Simulation summary

Crystal & Space group & System & experimental value & Method & Remark & Ionisation energy [eV] \\
\hline
NaYTl2Cl6 & R-3 & (11-20) surface, 7.5 Å film & - & HISS & - & 7.68 \\
Ag$_2$S$_3$Si & Cmc2$_1$ & (100) slab, 5.7 Å thick & - & DFT-LDA & - & 5.95 \\
S$_2$TeZn$_3$ & P6$_3$mc & (10$\bar{1}$0) slab, 3.4 Å thick & - & DFT (PBEsol) & - & 4.78 \\
MoSSe & R3m & two-dimensional (2D) nanosheet, 2-layer slab & - & r2SCAN+D3(BJ)+SOC & doubtful & 4.75 \\
Br$_2$Sn & P$\bar{3}$m1 & two-dimensional (2D) nanosheet, 4-layer slab & - & MS-PBEl & - & 6.28 \\
CdZn4Se4Te & R3m & (11-20) surface, 4.1 Å film & - & HISS+SOC & - & 6.56 \\
S$_4$Sb$_6$Te$_5$ & C2/m & two-dimensional (2D) nanosheet, 2-layer slab & - & MS-B86bl & - & 5.13 \\
BaS$_3$V & Cmc2$_1$ & (010) slab, 5.7 Å thick & - & r2SCAN meta-GGA & doubtful: this method may have relaxed the cell to another structure than the given one & 3.94 \\
Al$_2$GaInP$_4$ & I$\bar{4}$2m & (100) slab, 5.6 Å thick & - & HSE12 & - & 5.85 \\
F$_2$O$_2$U & - & substitutional H on the F site (H$_\text{F}$) in a sheet, site fraction 1/14 & - & DFT (PBEsol) & - & 8.84 \\
ordered CdSe$_{0.2}$Te$_{0.8}$ & I$\bar{4}$m2 & (100) slab, 6.8 Å thick & - & HSE03 & - & 5.66 \\
CoCu$_2$O$_2$S$_2$Sr$_2$ & I4/mmm & (100) slab, 7.6 Å thick & - & HSE12 & doubtful & 4.31 \\
Zn2SnO4 & Cmmm & (110) surface, 4.8 Å film & Zn2SnO4 (Fd-3m): ionisation energy = 7.94 eV & SCAN+rVV10 & - & 6.34 \\
AsHgSb & R3m & (11$\bar{2}$0) slab, 5.8 Å thick & - & TM & - & 4.48 \\
Cd$_2$HgSeTe$_2$ & Cmc2$_1$ & (010) slab, 7.8 Å thick & - & PBEsol+D3 & - & 5.43 \\
O$_3$Sr & Aea2 & (100) slab, 17.6 Å thick & - & HSE12 & - & 5.53 \\
Pb2Sn2S3Se & P4mm & (110) surface, 14.7 Å film & - & DFT (PBEsol) & - & 4.00 \\
SSn & P4/nmm & (100) slab, 10.4 Å thick & SSn (Pnma): ionisation energy = 4.71 eV (single crystal, (100) face, XPS valence band edge and secondary electron cutoff) & DFT-LDA & - & 4.55 \\
AlInS$_3$ & - & substitutional Se on the S site (Se$_\text{S}$) (site 1 of 3) in a sheet, site fraction 1/24 & - & DFT-LDA & - & 6.92 \\
BiIMgSr & R$\bar{3}$m & two-dimensional (2D) nanosheet, 2-layer slab & - & rVV10 & - & 5.00 \\
CaPZn & C2/m & (001) slab, 12.5 Å thick & - & PBEsol+D3(BJ) & - & 3.00 \\
MgCu2SiS4 & I-42m & (100) surface, 8.1 Å film & - & r2SCAN meta-GGA & - & 5.48 \\
2H-SnS2 & P-3m1 & sheet, 3 layers & SnS2 (P-3m1): ionisation energy = 6.44 eV (single crystal, 300 K, slight surface contamination, possible band bending, XPS) & r2SCAN+rVV10 & - & 7.06 \\
Ba$_2$CrFO$_3$ & P4/nmm & (100) slab, 9.8 Å thick & - & WC & - & 1.38 \\